Calculated properties

| crystal | space group | observed | method | result |
|---|---|---|---|---|
| Ga₂TeS₂ | I4₁md | - | fully quasi-harmonic phonons in HSE06 (with r2SCAN's k-mesh correction) | full-QHA orientation-averaged linear expansion coefficient α_L at room temperature with the HSE06 hybrid functional 9.2 ×10⁻⁶ K⁻¹ |
| ZnBeSe2 | I-42d | - | fully quasi-harmonic phonons in HSE06 (with r2SCAN's k-mesh correction) | full-QHA orientation-averaged linear expansion coefficient α_L at room temperature with the HSE06 hybrid functional 8.2 ×10⁻⁶ K⁻¹ |
| β-lutetium pyrosilicate | - | linear thermal expansion coefficient 5.4 10⁻⁶/K (polycrystal, 295 to 1523 K, dilatometry up to 1250 °C) | fully quasi-harmonic phonons in HSE06 (with r2SCAN's k-mesh correction) | full-QHA orientation-averaged linear expansion coefficient α_L at room temperature with the HSE06 hybrid functional 2.3 ×10⁻⁶ K⁻¹ |
| chalcopyrite silver aluminum selenide | - | - | fully quasi-harmonic phonons in HSE06 (with r2SCAN's k-mesh correction) | full-QHA orientation-averaged linear expansion coefficient α_L at room temperature with the HSE06 hybrid functional 8.0 ×10⁻⁶ K⁻¹ |
| Ti3Al2O | P4132 | - | fully quasi-harmonic phonons in HSE06 (with r2SCAN's k-mesh correction) | full-QHA orientation-averaged linear expansion coefficient α_L at room temperature with the HSE06 hybrid functional 9.0 ×10⁻⁶ K⁻¹ |
| schiavinatoite (NbBO₄) | - | - | fully quasi-harmonic phonons in HSE06 (with r2SCAN's k-mesh correction) | full-QHA orientation-averaged linear expansion coefficient α_L at room temperature with the HSE06 hybrid functional 3.2 ×10⁻⁶ K⁻¹ |
| Mg2C3 | Pnnm | - | fully quasi-harmonic phonons in HSE06 (with r2SCAN's k-mesh correction) | full-QHA orientation-averaged linear expansion coefficient α_L at room temperature with the HSE06 hybrid functional 8.3 ×10⁻⁶ K⁻¹ |
| Nb3S2 | I4/mmm | - | fully quasi-harmonic phonons in HSE06+D3 (with r2SCAN's k-mesh correction) | full-QHA orientation-averaged linear expansion coefficient α_L at room temperature with the HSE06 hybrid functional 9.1 ×10⁻⁶ K⁻¹ |
| monazite-type neodymium arsenate | - | - | fully quasi-harmonic phonons in HSE06 (with r2SCAN's k-mesh correction) | full-QHA orientation-averaged linear expansion coefficient α_L at room temperature with the HSE06 hybrid functional 7.7 ×10⁻⁶ K⁻¹ |
| CaLaMgTaO₆ | Pc | - | fully quasi-harmonic phonons in HSE06 (with r2SCAN's k-mesh correction) | full-QHA orientation-averaged linear expansion coefficient α_L at room temperature with the HSE06 hybrid functional 9.5 ×10⁻⁶ K⁻¹ |
| magnesium hexafluorosilicate | R3̄ | - | fully quasi-harmonic phonons in HSE06 (with r2SCAN's k-mesh correction) | full-QHA orientation-averaged linear expansion coefficient α_L at room temperature with the HSE06 hybrid functional 20.2 ×10⁻⁶ K⁻¹ |
| gadolinium aluminate perovskite | Pnma | - | DFT-HSE06 | full-QHA orientation-averaged linear expansion coefficient α_L at room temperature with the HSE06 hybrid functional 7.1 ×10⁻⁶ K⁻¹; degree of cancellation of the positive part of the thermal expansion by negative-γ phonon modes at room temperature with the HSE06 hybrid functional 0.00 % |
| AlSiCN | Pmc2₁ | - | fully quasi-harmonic phonons in HSE06 (with r2SCAN's k-mesh correction) | full-QHA orientation-averaged linear expansion coefficient α_L at room temperature with the HSE06 hybrid functional 3.1 ×10⁻⁶ K⁻¹ |
| Zn₃InAlO₆ | R3m | - | fully quasi-harmonic phonons in HSE06 (with r2SCAN's k-mesh correction) | full-QHA orientation-averaged linear expansion coefficient α_L at room temperature with the HSE06 hybrid functional 5.6 ×10⁻⁶ K⁻¹ |
| MgHf₃N₄ | R3̄m | - | fully quasi-harmonic phonons in HSE06 (with r2SCAN's k-mesh correction) | full-QHA orientation-averaged linear expansion coefficient α_L at room temperature with the HSE06 hybrid functional 8.4 ×10⁻⁶ K⁻¹ |
| orthorhombic dicalcium silicide | - | - | fully quasi-harmonic phonons in HSE06 (with r2SCAN's k-mesh correction) | full-QHA orientation-averaged linear expansion coefficient α_L at room temperature with the HSE06 hybrid functional 16.0 ×10⁻⁶ K⁻¹ |